| Crystal | Space group | Case | Theory | Remark | Result | experiment |
|---|---|---|---|---|---|---|
| Ga3BN3P | Cm | at 6 GPa | BEEF-vdW | - | volume per atom 11.8 Å^3/atom | - |
| hexagonal CoNiPt2 | P-6m2 | - | DFT-HSE06 | - | volume per atom 14.0 Å^3/atom | - |
| tetragonal Au3TaTe4 | P-42m | +2% biaxial strain in the (001) plane, other dimensions held | MACE-MPA-0 (machine-learned potential) | doubtful: it relaxed to a cell whose proportions differ from the given one's by over 8% | energy difference ΔE with respect to the unstrained lattice 3.435 meV per atom; average in-plane stress (tensile positive) 0.849 GPa | - |
| rhombohedral HfPbS3 | R-3 | - | DFT-PBEsol | - | volume per atom 24.5 Å^3/atom | HfPbS3 (Pnma): volume 23.40 Å³/atom (diffraction) |
| tetragonal N4TaZr4 | I4/m | - | vdW-DF-cx | - | near-Fermi-level density of states (DOS, window half-width ≈ 0.2 eV) 0.320 states/eV per atom | - |
| hexagonal FHLa2Se2 | P-6m2 | - | BLYP | - | lowest zone-centre optic mode frequency (negative when imaginary) 74.06 cm-1 | - |
| tetragonal GeSU | I4/mmm | - | MACE-MPA-0 (machine-learned potential) | - | lowest zone-centre optic mode frequency (negative when imaginary) 69.34 cm-1 | - |
| tetragonal Al8Cr | I4/mmm | - | DFT-PBEsol | - | near-Fermi-level density of states (DOS, window half-width ≈ 0.2 eV) 0.532 states/eV per atom; electron spin polarization in an energy window around EF -1.55 %; highest spin magnetic moment among all atomic sites 2.225 Bohr magnetons | - |